{"compound": "L12 Mn₃Ge", "method": "DFT (r2SCAN)", "lattice parameter a [angstrom]": 3.780, "experimental value": "a = 3.802 Å (powder, X-ray Rietveld refinement)"}
{"compound": "Mn4GaAl5", "space_group": "C2/m", "system": "(010) surface, 7.9 Å film", "method": "DFT (r2SCAN)", "work function φ [eV]": 4.56}
{"compound": "intermetallic PdNi₂Al₃", "space_group": "P4/mmm", "system": "(1 0 1) surface, 13.8 Å thin film", "method": "HISS", "work function φ [eV]": 4.43}
{"compound": "intermetallic Ti₃Nb₃Al₁₀", "space_group": "Cmmm", "system": "neutral vacant titanium site (VTi) (next to 8 Al and 4 Ti), simulation box of 32 atoms", "method": "DFT (r2SCAN)", "DOS within ~0.4 eV of EF [states/eV per atom]": 0.530}
{"compound": "CaOCl", "system": "neutral vacant oxygen site (VO) in a sheet, simulation box of 24 atoms", "method": "HISS", "IP [eV]": 9.34}
{"compound": "In₂AlGaS₄ (indium aluminum gallium sulfide)", "space_group": "C2", "method": "hybrid DFT (HSE06)", "energy of mixing ΔE_mix (reference states: InAlS₂ and InGaS₂, both in space group P1̄) [meV atom⁻¹]": 1.214}
{"compound": "intermetallic Ru₂NiAl₂", "space_group": "I4mm", "system": "neutral vacant aluminum site (VAl) (8-fold site), simulation box of 25 atoms", "method": "DFT (r2SCAN)", "DOS within ~0.4 eV of EF [states/eV per atom]": 1.035}
{"compound": "RbLi₂BiCl₆ (rubidium lithium bismuth chloride)", "space_group": "R3̄", "system": "(112̄0) surface, 9.9 Å thin film", "method": "HISS", "calculated smallest direct gap [eV]": 4.923}
{"compound": "Nb₄NiAs (niobium nickel arsenide)", "space_group": "P4/mcc", "system": "(1 0 1) surface, 3.9 Å thin film", "method": "hybrid DFT (HSE06)", "remark": "doubtful: it includes the strain energy of another functional's geometry", "surface energy σ [J m⁻²]": 1.99}
{"compound": "rock-salt GaP", "space_group": "Fm-3m", "system": "(001) surface, 12.7 Å film", "method": "DFT-PBEsol", "surface energy σ [J m⁻²]": 0.50, "experimental value": "GaP (F-43m): surface energy = 2.6 J/m² (single crystal, (100) face, indentation bend fracture)"}
{"compound": "Nb₂WSi₂ (niobium tungsten silicide)", "space_group": "P4/mbm", "system": "(1 0 0) surface, 9.8 Å thin film", "method": "DFT-PBEsol", "surface energy σ [J m⁻²]": 2.65}
{"compound": "Sr8ZnBi5", "space_group": "I-4", "system": "neutral H interstitial, 28-atom cell, from the pure elements", "method": "DFT (LDA)", "remark": "doubtful: it includes the strain energy of another functional's geometry", "formation enthalpy [eV]": -0.75}